How well do first-principles methods describe LaNiBN (P4/nmm)?

Lattice constant a
- calculated, PBEsol: 3.705 Å
- calculated, PBE: 3.746 Å
- calculated, LDA: 3.698 Å
- calculated, r2SCAN: 3.739 Å
- experiment: 3.727 Å (tetragonal)
- experiment: 3.725 Å (tetragonal)

Band gap
- calculated, PBE: 0.00 eV
- calculated, RPBE: 0.00 eV
- calculated, LDA: 0.00 eV
- calculated, r2SCAN: 0.00 eV
- calculated, BLYP: 0.00 eV
- calculated, WC: 0.00 eV
- calculated, HSE06: 0.00 eV
- calculated, r2SCAN+rVV10: 0.00 eV
- calculated, HSEsol: 0.00 eV
- calculated, vdW-DF2: 0.00 eV
- calculated, mBEEF: 0.00 eV
- calculated, PBEsol+DMFT: 0.00 eV
- calculated, PBEsol: 0.00 eV
- experiment: 0 eV (a metal, no gap)

Debye temperature
- calculated, r2SCAN: 416 K
- calculated, PBEsol: 429.8 K
- experiment: 412 K (polycrystal, calorimetric, heat capacity)